DFT results

GGA-PBE run on monoclinic NbTaYLaO₈ [No. 3] finished: enthalpy of formation = -3.23 eV per atom
GGA-PBEsol run on rhombohedral Cd₂GeSiO₆ [No. 146] finished: enthalpy of formation = -1.83 eV per atom
MACE-MPA-0 (machine-learned potential) run on InAlN2 [P3m1] finished: enthalpy of formation = -0.60 eV per atom
DFT-LDA run on monoclinic Y₂BNBr₂ [No. 8] (remark: doubtful: it includes the strain energy of another functional's geometry) finished: enthalpy of formation = -1.61 eV per atom
rev-vdW-DF2 run on SnGeSb4Te2S6 [Cm] finished: enthalpy of formation = -0.31 eV per atom
SevenNet-0 (machine-learned potential) run on monoclinic yttrium niobate [No. 13] finished: enthalpy of formation = -3.13 eV per atom
DFT-LDA run on InAuCuSb [P3m1] (remark: doubtful: it includes the strain energy of another functional's geometry) finished: enthalpy of formation = -0.09 eV per atom
PBE+D3(BJ) run on ZrPtSe4 [P2/m] finished: enthalpy of formation = -0.76 eV per atom
GGA-PBEsol run on TlAuP2 [R3m] finished: enthalpy of formation = 0.28 eV per atom
LAK run on cubic rubidium hexaiodoplatinate finished: enthalpy of formation = -1.12 eV per atom
GGA-PBE run on monoclinic InSc₅N₆ [No. 12] (remark: doubtful: it includes the strain energy of another functional's geometry) finished: enthalpy of formation = -1.54 eV per atom
GGA-PBE run on tetragonal CrMoB₂ [No. 109] finished: enthalpy of formation = -0.49 eV per atom
GGA-PBEsol run on hexagonal LiNa₂Sb [No. 186] finished: enthalpy of formation = -0.45 eV per atom
MACE-MPA-0 (machine-learned potential) run on monoclinic SbNbSe₄ [No. 10] (remark: doubtful: it includes the strain energy of another functional's geometry) finished: enthalpy of formation = -0.45 eV per atom
rev-vdW-DF2 run on ZnSiTe3 [R3m] finished: enthalpy of formation = -0.02 eV per atom
DFT-LDA run on orthorhombic Co₅IrMoW [No. 38] (remark: doubtful: it includes the strain energy of another functional's geometry) finished: enthalpy of formation = -0.17 eV per atom
DFT-LDA run on W3Pd3SiGe2 [P-6] finished: enthalpy of formation = -0.07 eV per atom
MACE-MPA-0 (machine-learned potential) run on monoclinic Ta₂W₂SeSTe₆ [No. 6] finished: enthalpy of formation = -0.36 eV per atom
GGA-PBE run on fluorite cadmium fluoride finished: enthalpy of formation = -2.18 eV per atom [experimental value: formation enthalpy -689.7 kJ/mol (fluorite (C1), 298 K)]
r2SCAN+rVV10 run on monoclinic Al₅YN₆ [No. 12] finished: enthalpy of formation = -1.41 eV per atom
RPBE+D3 run on Ga3PAs2 [Imm2] finished: enthalpy of formation = -0.39 eV per atom
DFT-LDA run on orthorhombic Al₃InP₂Sb₂ [No. 25] finished: enthalpy of formation = -0.26 eV per atom
revTPSS run on rhombohedral SrBaF₄ [No. 166] (remark: doubtful: it includes the strain energy of another functional's geometry) finished: enthalpy of formation = -3.87 eV per atom
PET-OMAD-S (machine-learned potential) run on monoclinic zirconium triselenide [No. 11] (remark: doubtful: it includes the strain energy of another functional's geometry) finished: enthalpy of formation = -1.09 eV per atom
r²SCAN run on AgTlSe [Pnma] finished: enthalpy of formation = -0.31 eV per atom [experimental value: formation enthalpy -74.3 kJ/mol, or -0.2567 eV/atom (298 K, EMF)]
r²SCAN run on Sc3In2GaN6 [C2/m] finished: enthalpy of formation = -1.03 eV per atom
PET-OMAD-S (machine-learned potential) run on MgHgS2 [P4/mmm] finished: enthalpy of formation = -0.75 eV per atom
MACE-MPA-0 (machine-learned potential) run on trigonal VNb₃Ta₂N₆ [No. 143] finished: enthalpy of formation = -0.93 eV per atom
PET-MAD-S 1.6 (machine-learned potential) run on monoclinic AlInScYN₄ [No. 6] finished: enthalpy of formation = -1.28 eV per atom
GGA-PBEsol run on Sn2Te3Se, sheet finished: enthalpy of formation = -0.11 eV per atom
SevenNet-0 (machine-learned potential) run on sudovikovite (platinum diselenide), 2D form, thickness 1 layer (remark: doubtful: it includes the strain energy of another functional's geometry) finished: enthalpy of formation = -0.39 eV per atom
TPSS run on monoclinic scandium aluminate [No. 12] (remark: doubtful: it includes the strain energy of another functional's geometry) finished: enthalpy of formation = -3.28 eV per atom